Within r2SCAN+D4, C26H26O2N10S14 (P-1) is found to have an average volume per atom of 12.3 Å^3/atom.
ZrAg4As3 (Cm) was studied in r2SCAN+rVV10, where its average volume per atom equals 18.8 Å^3/atom.
Within DFT-r2SCAN, InF3 (R-3c) is found to have an average volume per atom of 14.8 Å^3/atom. As measured, InF3 (R-3c) has a volume of 15.19 Å³/atom (diffraction).
CoNi2Ge2 (Pmma) was studied in DFT-r2SCAN, where its average volume per atom equals 12.6 Å^3/atom.
Within r2SCAN+rVV10, GeSb2O7 (C2/c) is found to have an average volume per atom of 10.7 Å^3/atom.
SrLa3Y3HfO12 (P1) was studied in DFT-r2SCAN, where its average volume per atom equals 14.9 Å^3/atom.
Sn5Te4 (P3m1) was studied in r2SCAN+rVV10, where its average volume per atom equals 32.2 Å^3/atom.
Y3CuAs2O2 (P-6m2) was studied in r2SCAN+rVV10, where its average volume per atom equals 18.0 Å^3/atom.
spinel Mn2TiO4 (Fd-3m) was studied in r2SCAN+U, where its average volume per atom equals 11.6 Å^3/atom. Measurements on Mn2TiO4 (Fd-3m) find a volume of 11.67 Å³/atom (diffraction).
Within DFT-r2SCAN, Zn2O (P6_3mc) is found to have an average volume per atom of 14.7 Å^3/atom.
Within r2SCAN+rVV10, Zn2GaSbN4 (I-4) is found to have an average volume per atom of 12.3 Å^3/atom.
Within DFT-HSE06, CrRh3O6 (P2_1/c) is found to have an average volume per atom of 10.2 Å^3/atom.
Within DFT-r2SCAN, Cu3TaO4 (P-62m) is found to have an average volume per atom of 12.6 Å^3/atom.
Within r2SCAN+U+rVV10, NiSn2O5 (Cmcm) is found to have an average volume per atom of 12.8 Å^3/atom.
Within DFT-r2SCAN, Ta6NbBi (Pmm2) is found to have an average volume per atom of 18.8 Å^3/atom.
Li4Ba4BeB29 (P4mm) was studied in DFT-r2SCAN, where its average volume per atom equals 10.5 Å^3/atom.
LuScCl4 (P-3m1) was studied in r2SCAN+rVV10, where its average volume per atom equals 23.1 Å^3/atom.
Within DFT-r2SCAN, Sc2Ta3Ir5 (Pmma) is found to have an average volume per atom of 16.5 Å^3/atom.
Within DFT-r2SCAN, rock-salt SrSe (Fm-3m) (no spin) is found to have an average volume per atom of 30.9 Å^3/atom. In experiments on SrSe (Fm-3m), the volume is 30.23 Å³/atom (diffraction).
ZrRuO4 (I4_1md) was studied in DFT-HSE06, where its average volume per atom equals 11.7 Å^3/atom.
Within DFT-r2SCAN, ZnScO2 (R-3m) is found to have an average volume per atom of 12.2 Å^3/atom.
Within DFT-r2SCAN, LiMnSe2 (P-31m) is found to have an average volume per atom of 18.3 Å^3/atom.
Within DFT-r2SCAN, NaAg3RuO5 (C2/m) is found to have an average volume per atom of 14.0 Å^3/atom.
CaPdO2 (C2/m) was studied in DFT-r2SCAN, where its average volume per atom equals 13.1 Å^3/atom.